2H-silicon, -3.6% isotropic strain within the (11-20) plane by LDA → volume 18.7 Å³/atom; vs observed: unstrained Si (Fd-3m): volume = 20.02 Å³/atom (diffraction)
Cs2H2Te (C2/c) by PET-OMAD-S (machine-learned potential) → volume 33.2 Å³/atom
gallium(III) nitride (GaN) (R3m) by r2SCAN → volume 11.4 Å³/atom; vs observed: GaN (P63mc): volume = 11.52 Å³/atom (diffraction)
La6ZnCuAl6Si4 (P-62m) by PET-MAD-S 1.6 (machine-learned potential) → volume 22.4 Å³/atom
Ti3Nb3Pt2 (Pmm2) by PET-OMat-S (machine-learned potential) → volume 16.8 Å³/atom
Mg2CrTaN4 (P2/m), -0.75% axial strain in the [100] direction by SevenNet-0 (machine-learned potential) → volume 10.4 Å³/atom
In4AsSb3 (Pmm2) by PBEsol → volume 33.0 Å³/atom
Cu2Ti3O8 (C2/m) by PBEsol → volume 10.7 Å³/atom
PdAl2 (Fm-3m) by r2SCAN+D3(BJ)-ATM → volume 17.0 Å³/atom
Sr3CuRuO6 (C2/c) by PET-OMat-S (machine-learned potential) → volume 14.1 Å³/atom
chalcopyrite silver aluminum disulfide (I-42d), 3 GPa by vdW-DF-cx → volume 20.5 Å³/atom; vs observed: AgAlS2 (I-42d) at ambient pressure: volume = 20.80 Å³/atom (diffraction)
Nb3Sb2 (R-3m) by PET-OMat-S (machine-learned potential) → volume 21.6 Å³/atom
calcium bromide chloride (CaBrCl) (Cmmm) by LDA → volume 28.6 Å³/atom
H5AsCl2 (Imm2) by rev-vdW-DF2 → volume 19.3 Å³/atom
zirconium titanate (ZrTiO4) (I-4m2) by MS0 → volume 13.0 Å³/atom
Si7C5Ge2 (R3m), 4 GPa by GFN1-xTB (tight binding) → volume 14.0 Å³/atom